DFT results

Sr₂BaAl (P4mm) by vdW-DF → electronic density of states near the Fermi level (within about 0.2 eV) 0.938 states/eV per atom, mean Fermi velocity ⟨vF⟩ 3.014 10⁵ m/s, G_VRH 8.80 GPa, Young's modulus (Voigt–Reuss–Hill average) 22.91 GPa, stiffness matrix element C11 33.23 GPa, stiffness matrix element C12 10.36 GPa
MgPb₂SnTe₄ (C2/m) by PET-OMat-S (machine-learned potential) (remark: without LO-TO splitting) → maximum zone-center phonon frequency (no LO-TO splitting) 169 cm^-1
Ba₂OS (R-3m) by DFT (LDA) → volume per atom 25.2 Å³/atom
Y₃LuB₄ (Cm) by DFT-HSE06 → calculated band gap 0.00 eV
D1a WNi₄, -1.2% uniaxial strain along [110] by PET-OMAD-S (machine-learned potential) (remark: without LO-TO splitting) → maximum zone-center phonon frequency (no LO-TO splitting) 263 cm^-1
CdSe (P4₂/mnm) by DFT-HSE06 → calculated band gap 1.65 eV; vs experiment: CdSe (P63mc): band gap 1.74 eV (300 K)
LaPdO₄ (P-1) by DFT-PBEsol → volume per atom 13.7 Å³/atom
PNS (I2₁2₁2₁) by DFT (LDA) → volume per atom 16.4 Å³/atom
AlGa₃S₂Se₄ (Cm) by DFT-r2SCAN → hole conductivity effective mass (directional harmonic mean) 0.465 m₀, ω_max(Γ) of the simulation cell 476.1 cm^-1, Ga₂SSe₂–Al₂SSe₂ mixing energy (I41md endmembers as reference) 1.715 meV/atom
Au, +1.5% biaxial strain in the (111) plane by DFT-r2SCAN → cell length a 4.134 Å, D_calc 18.53 g cm⁻³, average nearest-neighbor distance 2.887 Å, shortest Au–neighbor distance in the first coordination shell 2.887 Å, longest Au bond length in the first coordination shell 2.959 Å; vs experiment: unstrained Au (fcc, Fm-3m): a = 4.08 Å; unstrained Au (native gold, Fm-3m): density 19.3 g/cm³
Ca₆STeSe₄ (C2/m) by DFT-PBEsol → total (electronic + ionic) dielectric constant 12.5
MnGaSn (I4mm), on the lattice of MnAlSn by DFT-HSE06 → calculated band gap 1.46 eV
MnCr₂Se₄ (P-1), -3% biaxial strain in the (001) plane, other dimensions held by HISS (remark: doubtful) → net magnetic moment μ 0.00 Bohr magnetons per atom
CeHI2 (P63/mmc) by r2SCAN+D3(BJ) → net magnetic moment μ 0.25 Bohr magnetons per atom
LiH₃N₃C₃O₃Cl (R3m) by AM05 → direction-averaged optical dielectric constant 2.587, long-wavelength index of refraction (isotropic average) 1.609, optical birefringence (extraordinary minus ordinary) -0.289
zincblende AlN by PET-OMat-S (machine-learned potential) → direction-averaged lattice contribution to the thermal conductivity at 300 K 271.8 W m⁻¹ K⁻¹, directionally averaged lattice thermal conductivity at 300 K without isotope scattering 272.2 W m⁻¹ K⁻¹; vs experiment: AlN (phase not stated): thermal conductivity 181 W/(m K) (ceramic, sintered with 8% YF3, yttrium aluminate second phase)